PET-OMat-S (machine-learned potential) run on tetragonal Co3 Mn3 N2 Ni2 (No. 99) finished: bulk elastic modulus = 144 GPa
PBE run on rhombohedral ordered Sc0.5In0.5N (No. 166) finished: bulk elastic modulus = 179 GPa
GFN1-xTB (tight binding) run on cubic W (No. 229) finished: bulk elastic modulus = 284 GPa [experiment: bulk modulus = 311 GPa (bcc)]
PBEsol run on Cs2ReCl6 (Fm-3m) finished: bulk elastic modulus = 12 GPa
PET-OMat-S (machine-learned potential) run on monoclinic O8 P2 Pb3 (No. 5) finished: bulk elastic modulus = 20 GPa [experiment: O8 P2 Pb3 (trigonal high-pressure phase, R-3m): bulk modulus = 43.93 GPa (298 K, fit to data at 1.8-6 GPa, extrapolated to zero pressure, compression)]
optB88-vdW run on NaCl-type NaBr finished: bulk elastic modulus = 23 GPa [experiment: bulk modulus = 20.5 GPa]
LDA run on cubic BaZrO3, initial space group R3m finished: bulk elastic modulus = 175 GPa
PBE run on InP (R-3m) finished: bulk elastic modulus = 53 GPa [experiment: InP (cubic, F-43m): bulk modulus = 71 GPa]
PBE+D3(BJ) run on tetragonal C1 Ge2 O2 (No. 119) finished: bulk elastic modulus = 65 GPa
PET-OMat-S (machine-learned potential) run on SmLaSb2Te2 (P4mm) finished: bulk elastic modulus = 54 GPa
PET-OMAD-S (machine-learned potential) run on monoclinic Mo5 N6 W1 (No. 12) finished: bulk elastic modulus = 349 GPa
PET-OMat-S (machine-learned potential) run on tetragonal Sb1 Te1 Th1 (No. 129) finished: bulk elastic modulus = 70 GPa
PBE run on alpha-Sn (Fd-3m) finished: bulk elastic modulus = 37 GPa [experiment: bulk modulus = 43 GPa (diamond cubic (alpha))]
EAM (force field) run on AlAg (P4/mmm) finished: bulk elastic modulus = 93 GPa
PET-OMat-S (machine-learned potential) run on Hg3S2Se (P3m1), at 3 GPa finished: bulk elastic modulus = 60 GPa
r2SCAN run on zincblende GaN (No. 216) finished: bulk elastic modulus = 199 GPa [experiment: GaN (hexagonal, P63mc): bulk modulus = 188 GPa]
LDA run on rhombohedral Al1 As8 Ga4 In3 (No. 160) (remark: doubtful: the k-mesh, or the interpolation on it, may be too coarse) finished: bulk elastic modulus = 63 GPa
SevenNet-0 (machine-learned potential) run on trigonal Co1 Ni1 Pt1 Si6 (No. 156) finished: bulk elastic modulus = 163 GPa
PET-OMAD-S (machine-learned potential) run on tetragonal As1 Mo1 (No. 109), lattice parameters set to NbAs values finished: bulk elastic modulus = 131 GPa
PBE run on tetragonal Cu1 O2 Sr1 (No. 123), lattice parameters set to CaCuO2 values finished: bulk elastic modulus = 172 GPa
PET-OMat-S (machine-learned potential) run on monoclinic Al2 In1 N5 Sc2 (No. 12) finished: bulk elastic modulus = 203 GPa
PBEsol run on rock-salt ScN (Fm-3m), on the lattice of HfN finished: bulk elastic modulus = 204 GPa [experiment: ScN (Fm-3m): bulk modulus = 221 GPa (powder, synchrotron XRD in a diamond anvil cell to 53.9 GPa)]
PBEsol run on hexagonal Al1 Ga1 In2 Se6 (No. 187) finished: bulk elastic modulus = 65 GPa
SevenNet-0 (machine-learned potential) run on tetragonal Co6 Pd1 Pt1 (No. 123) finished: bulk elastic modulus = 157 GPa
PET-MAD-S 1.6 (machine-learned potential) run on tetragonal Bi1 F6 Na1 Rb2 (No. 123) finished: bulk elastic modulus = 38 GPa
PBEsol run on cubic Fe4 N1 (No. 221) finished: bulk elastic modulus = 162 GPa [experiment: bulk modulus = 155 GPa (high-pressure X-ray diffraction at room temperature)]
PBEsol run on L12 Fe3Pt (Pm-3m) finished: bulk elastic modulus = 181 GPa
MACE-MPA-0 (machine-learned potential) run on trigonal Mg1 S3 Zn2 (No. 156) finished: bulk elastic modulus = 65 GPa
r²SCAN+rVV10 run on trigonal I6 Pb2 Sn1 (No. 164) finished: bulk elastic modulus = 14 GPa
PBE run on cubic Cu1 Zr1 (No. 221) finished: bulk elastic modulus = 118 GPa [experiment: Cu1 Zr1 (amorphous): bulk modulus = 101.2 GPa]
MACE-MPA-0 (machine-learned potential) run on trigonal Ag1 Al2 Cu1 (No. 156) finished: bulk elastic modulus = 90 GPa
PET-MAD-S 1.6+D3(BJ) (machine-learned potential) run on rhombohedral Bi3 Sb1 Se6 (No. 160) finished: bulk elastic modulus = 35 GPa